{"compound": "BaV2F12", "space_group": "Fd-3", "system": "start: r²SCAN", "method": "GW (G0W0 from r²SCAN)", "computed bandgap energy [eV]": 7.99}
{"compound": "AlOsO4", "space_group": "C2/m, No. 12", "method": "HSE", "computed direct band gap [eV]": 1.59}
{"compound": "Li4Mn8Fe3AlO16", "space_group": "P-4m2, No. 115", "method": "HSE", "atomic volume [Å3/atom]": 12.0}
{"compound": "LaY2P3", "space_group": "P21/m, No. 11", "method": "r²SCAN+rVV10", "ρ [g/cm3]": 4.66, "signed distance to the hull of all other phases (positive above) [meV atom⁻¹]": 18, "atomisation energy per atom [eV atom⁻¹]": 5.77, "total density of states (TDOS) at EF [per eV per atom]": 0.06}
{"compound": "Ca2Fe2TaN5", "space_group": "Pbam, No. 55", "method": "r²SCAN", "ΔHf [eV atom⁻¹]": -0.84}
{"compound": "Cu3FeGaRh3O9", "space_group": "P3m1, No. 156", "method": "r²SCAN+U+rVV10", "ΔHf [eV atom⁻¹]": -1.14}
{"compound": "In2SnO4", "space_group": "P4212", "method": "r²SCAN+rVV10", "ΔHf [eV atom⁻¹]": -1.65}
{"compound": "MnFe2IrB2", "space_group": "I41md", "method": "r²SCAN", "maximum local moment m_max [μB]": 2.99, "net magnetization [T]": 0.00, "unsigned degree of spin polarisation at EF [%]": 0.00, "energy by which FM order is favored over the best competing order [meV per magnetic atom]": -11}
{"compound": "TaF", "space_group": "P-1", "method": "r²SCAN", "ρ [g/cm3]": 10.55, "signed distance to the hull of all other phases (positive above) [meV atom⁻¹]": 48, "atomisation energy per atom [eV atom⁻¹]": 6.46, "total density of states (TDOS) at EF [per eV per atom]": 0.46}
{"compound": "B2O3", "space_group": "I213, No. 199", "method": "r²SCAN+rVV10", "ΔHf [eV atom⁻¹]": -2.49, "experiment": "B2O3 (amorphous, vitreous): formation enthalpy = -1252.2 kJ/mol (298 K)"}
{"compound": "Co2PdPt", "space_group": "P-6m2", "method": "r²SCAN", "B0 [GPa]": 217}
{"compound": "Y2Cu2MgS5", "space_group": "Cmcm, No. 63", "method": "r²SCAN", "computed direct band gap [eV]": 1.72}
{"compound": "CsH", "space_group": "Pm-3m, No. 221", "method": "HSE", "computed direct band gap [eV]": 3.65, "experiment": "CsH (Fm-3m): band gap = 4.4 eV (at zero pressure)"}
{"compound": "ZnCr2ZrSe6", "space_group": "P-3m1, No. 164", "method": "r²SCAN+rVV10", "remark": "the magnetic order is undecided", "magnetic moment per atom [μB per atom]": 0.60}
{"compound": "Sr3O2(SO4)", "space_group": "P21/m, No. 11", "method": "r²SCAN", "ρ [g/cm3]": 4.24, "signed distance to the hull of all other phases (positive above) [meV atom⁻¹]": 46, "atomisation energy per atom [eV atom⁻¹]": 5.14}
{"compound": "La3Pt2Au3Bi", "space_group": "P-62m", "method": "GGA-PBEsol", "B0 [GPa]": 95}
{"compound": "ScFeAl2", "space_group": "Cmcm, No. 63", "method": "r²SCAN", "atomic volume [Å3/atom]": 16.4}
{"compound": "Fe2CuGe", "space_group": "P4/mmm, No. 123", "method": "r²SCAN", "atomic volume [Å3/atom]": 12.3}
{"compound": "Sr4TaP", "space_group": "P-3m1, No. 164", "method": "r²SCAN", "atomic volume [Å3/atom]": 44.9}
{"compound": "Ti2NbV", "space_group": "Imm2, No. 44", "system": "(001) surface", "method": "r²SCAN", "surface energy σ [J m-2]": 2.10}
{"compound": "TiSiOF6", "space_group": "R3m, No. 160", "method": "r²SCAN+rVV10", "atomic volume [Å3/atom]": 14.2}
{"compound": "AlCrO4F", "space_group": "C2/c, No. 15", "method": "r²SCAN+rVV10", "ΔHf [eV atom⁻¹]": -2.55}
{"compound": "ZnInHfN3", "space_group": "R-3m, No. 166", "method": "r²SCAN", "atomic volume [Å3/atom]": 14.4}
{"compound": "CoMnGaCrN4", "space_group": "Pmn21, No. 31", "method": "r²SCAN", "atomic volume [Å3/atom]": 10.8}
{"compound": "Y2NiSnSe6", "space_group": "C2/m, No. 12", "method": "r²SCAN+rVV10", "atomic volume [Å3/atom]": 25.1}
{"compound": "K9Co7O16", "space_group": "C2, No. 5", "method": "r²SCAN+U", "atomic volume [Å3/atom]": 15.9}
{"compound": "rocksaline MgWN2", "method": "r²SCAN", "atomic volume [Å3/atom]": 9.7}
{"compound": "Ca2CuTeO6", "space_group": "P21/c, No. 14", "method": "HSE", "computed direct band gap [eV]": 3.15, "computed Eg^SOC [eV]": 3.14}
{"compound": "IrV2O6", "space_group": "Cmmm, No. 65", "method": "r²SCAN", "magnetic moment per atom [μB per atom]": 0.12}
{"compound": "zinc-blende HgSe", "space_group": "F-43m, No. 216", "method": "r²SCAN+rVV10", "B0 [GPa]": 53, "experiment": "bulk modulus = 51.66 GPa (ultrasonic elastic constants)"}
{"compound": "Ni2MoO5", "space_group": "P-1, No. 2", "method": "r²SCAN+U", "maximum local moment m_max [μB]": 1.65, "net magnetization [T]": 0.00, "energy by which FM order is favored over the best competing order [meV per magnetic atom]": -16}
{"compound": "Bi2Ge2S5", "space_group": "R-3m, No. 166", "method": "r²SCAN+rVV10", "ΔHf [eV atom⁻¹]": -0.25}